Calculated properties

Task: estimate the PET-MAD-S 1.6 (machine-learned potential) result for HfTiN2 (C2) (+2.4% biaxial strain in the (001) plane, other dimensions held).
Answer: total energy per atom referenced to zero strain 19.36 meV/atom and mean biaxial stress (tension positive) 11.57 GPa

Task: estimate the PW91 result for a sheet of Sb2S3.
Answer: valence band maximum below the vacuum level 5.56 eV

Task: estimate the DFT-PBEsol result for a sheet of CrTe2 (remark: not the ground state).
Answer: average DOS within approximately ±0.2 eV of the Fermi level 0.581 states/eV per atom, spin polarisation near the Fermi level 66.43 % and largest on-site spin moment 3.109 Bohr magnetons

Task: estimate the DFT-PBE result for the cadmium aluminum oxide CdAl₂O₄ (Fd3̄m) (in the ZnAl₂O₄ lattice).
Answer: average distance from each atom to its closest neighbor 1.918 angstrom and ⟨d⟩ from the Cd site to its 4 NNs 2.052 angstrom

Task: estimate the DFT-PBE result for delta-CsPbI₃ (remark: doubtful: it includes the strain energy of another functional's geometry).
Answer: ΔEf -1.16 eV/atom
In the lab, CsPbI3 (Pnma) shows a formation enthalpy of -538.9 kJ/mol (solution calorimetry in DMSO).

Q: What does DFT-PBE give for the tantalum niobium carbide Ta₂NbC₃ (C2/m) (uniaxial ε_[001] = +2.4%, ε⊥ = 0)?
A: The average distance from each atom to its closest neighbor is 2.243 angstrom, the shortest center-to-vertex distance in the Ta coordination polyhedron is 2.236 angstrom and the maximum first-shell Ta–neighbour separation r_max is 2.276 angstrom.

Task: estimate the hybrid DFT (HSE06) result for the gold cadmium zirconium selenide Au₆CdZrSe₆ (R3) (biaxial ε∥ = +0.75%, (0001) plane).
Answer: computed minimum direct band gap 1.394 eV

Q: What does PBE0@PBE give for the zinc gallium aluminum oxide ZnGaAlO₄ (Imma) (biaxially strained by +4.5% in the (100) plane, cell otherwise fixed)?
A: The computed minimum direct band gap is 4.917 eV.

Task: estimate the DFT-PBE result for the hafnium titanium niobium nitride HfTiNbN₃ (Imm2) (shear strain of +1.5% between the [010] and [100] directions).
Answer: average DOS within approximately ±0.2 eV of the Fermi level 0.360 states/eV per atom

Task: estimate the DFT (LDA) result for antiperovskite Co₄N (+1.6% [111] uniaxial strain).
Answer: average DOS within approximately ±0.2 eV of the Fermi level 1.396 states/eV per atom, spin polarisation near the Fermi level -72.71 % and largest on-site spin moment 1.849 Bohr magnetons
Experimentally, Co4N (Pm-3m) has an ordered moment of 1.43 μB (film, for Co, 300 K, XMCD).

Task: estimate the hybrid DFT (HSE06) result for B2 RbCl.
Answer: computed minimum direct band gap 6.169 eV
In experiments on RbCl (NaCl type, Fm-3m), the band gap is 8.2 eV.

Q: What does PET-MAD-S 1.6 (machine-learned potential) give for GePb2C2Sn (P3m1) (remark: without LO-TO splitting)?
A: The maximum zone-center phonon frequency (no LO-TO splitting) is 540 cm-1.

Task: estimate the DFT-PBE result for the lithium vanadium niobium oxide Li₂VNbO₆ (R3) (remark: doubtful).
Answer: electron band mass 2.01 mₑ

Q: What does HSE06+D3(BJ) give for In₂GaPAs₂ (P3m1)?
A: The computed minimum direct band gap is 0.268 eV.

Q: What does DFT-PBE give for MgCo₆Ge₂Si₄ (P6/mmm)?
A: The largest on-site spin moment is 0.000 Bohr magnetons.

Q: What does DFT-PBE give for ordered Cd₀.₅Zn₀.₅Se (P4̄m2)?
A: The lowest optical-branch frequency at the BZ center (negative for an imaginary mode) is 51.03 cm-1.